{"compound": "V2GaC MAX phase", "method": "r2SCAN meta-GGA", "volume [Å³ per atom]": 11.8}
{"compound": "Ti8C5", "space_group": "R-3m, no. 166", "method": "r2SCAN meta-GGA", "volume [Å³ per atom]": 12.4}
{"compound": "Sc3MgN", "space_group": "Pm-3m, no. 221", "method": "r2SCAN meta-GGA", "volume [Å³ per atom]": 18.4}
{"compound": "Y3Rh2Si3", "space_group": "Cmcm, no. 63", "method": "r2SCAN meta-GGA", "volume [Å³ per atom]": 19.1}
{"compound": "Bi2ScO6", "space_group": "P321, no. 150", "method": "r2SCAN meta-GGA", "volume [Å³ per atom]": 13.4}
{"compound": "SrZrO3", "space_group": "Pnma, no. 62", "method": "r2SCAN meta-GGA", "volume [Å³ per atom]": 13.9, "experiment": "volume = 13.79 Å³/atom (diffraction)"}
{"compound": "Ga2GeO5", "space_group": "Pnnm", "method": "r2SCAN meta-GGA", "volume [Å³ per atom]": 12.3}
{"compound": "Sr3(AsO4)2", "space_group": "R-3m, no. 166", "method": "r²SCAN+rVV10", "volume [Å³ per atom]": 13.7}